Calculated properties

crystal; symmetry; case; functional; remark; result; lab value
rhombohedral Hg2Mg3S2Se3; R3m; -; PET-OMat-S (machine-learned potential); -; bulk modulus 46 GPa; -
hexagonal GeO4Si; P63; uniaxial strain ε = -1.5% along [0001]; rigid-ion Morse (force field); doubtful; cell volume per atom 18.7 Å3/atom; -
hexagonal ReS8Ti3; P-6m2; in the Mo3ReS8 lattice; PBE+D3(BJ); -; computed band gap 0.00 eV; -
trigonal Ge2Pb3Si; P3m1; at p = 1 GPa; DFT (PBE); -; "a-axis length 4.478 Å; lattice parameter c 10.99 Å; ρ_calc 6.918 g cm⁻³; average nearest-neighbour interatomic distance 2.732 Å; shortest Ge–neighbor distance in the first coordination shell 2.752 Å; distance from germanium to the furthest atom in its first coordination sphere 2.769 Å"; -
Al2NP; P3m1; -; DFT-LDA; -; DOS within ~0.2 eV of EF 0.263 states/eV per atom; -
orthorhombic GaInTe2; I222; +1.6% equibiaxial strain in (001); PBE+rVV10L; -; "strain energy 2.410 meV/atom; average in-plane stress (tensile positive) 0.813 GPa"; -
wurtzite ClLi; -; -; CHGNet 0.3.0 (machine-learned potential); -; cell volume per atom 21.6 Å3/atom; ClLi (Fm-3m): volume 17.00 Å³/atom (diffraction)
hexagonal C12LiZn; P6/mmm; -0.8% equibiaxial strain in (11-20); DFT (PBE); -; "a-axis length 4.272 Å; lattice parameter c 11.70 Å; ρ_calc 1.935 g cm⁻³; average nearest-neighbour interatomic distance 1.691 Å; shortest C–neighbor distance in the first coordination shell 1.425 Å; distance from carbon to the furthest atom in its first coordination sphere 1.432 Å"; -
orthorhombic CdMgPbS5Sn2; Amm2; -; DFT (r2SCAN); doubtful: it includes the strain energy of another functional's geometry; ΔE relative to the I4mm ordered structure (40% unlike pairs) -1.861 meV/atom; -
orthorhombic O5STi; Pnma; +4.5% shear, axes [100] and [001]; DFT (PBE); doubtful; conduction-band effective mass 1.14 mₑ; -
hexagonal SeSn; P63mc; -; r2SCAN+rVV10; -; formation energy -0.27 eV/atom; SeSn (Pnma): formation enthalpy -89.96 kJ/mol
tetragonal AgCl2Rb; P4/mmm; -; DFT (PBEsol); -; "Voigt–Reuss–Hill shear modulus 10.12 GPa; Young's modulus E in the Hill approximation 27.16 GPa; second-order elastic constant C11 40.89 GPa; second-order elastic constant C12 32.04 GPa; second-order elastic constant C13 12.23 GPa"; -